Calculated properties

1. tetragonal Ba₂Cu₂ZnO₂S₂ [I4/mmm, tetragonal]: HSE06 formation energy per atom -1.57 eV per atom
2. IrGa4Al [I4/mcm], -3.6% biaxial strain in the (001) plane, other dimensions held: LDA theoretical energy band gap 0.00 eV
3. GeTeF6 [R-3], at 15 GPa: PBE0 theoretical direct band gap 3.935 eV
4. ludlockite PbFe₄As₁₀O₂₂, -0.5% biaxial strain in the (001) plane: r²SCAN+rVV10 (remark: not the ground state) a-axis length 9.755 Å, cell parameter along the b axis 10.30 Å, c lattice constant 11.92 Å, calculated density 4.715 g cm⁻³, average nearest-neighbour interatomic distance 1.818 Å, minimum first-shell coordination distance d_min of Pb 2.526 Å; vs expt.: PbFe4As10O22 (P-1): a = 10.41, b = 11.95, c = 9.86 Å (X-ray diffraction, on the paper's own axes); unstrained PbFe4As10O22 (ludlockite, P-1): density 4.4 g/cm³ (measured specific gravity)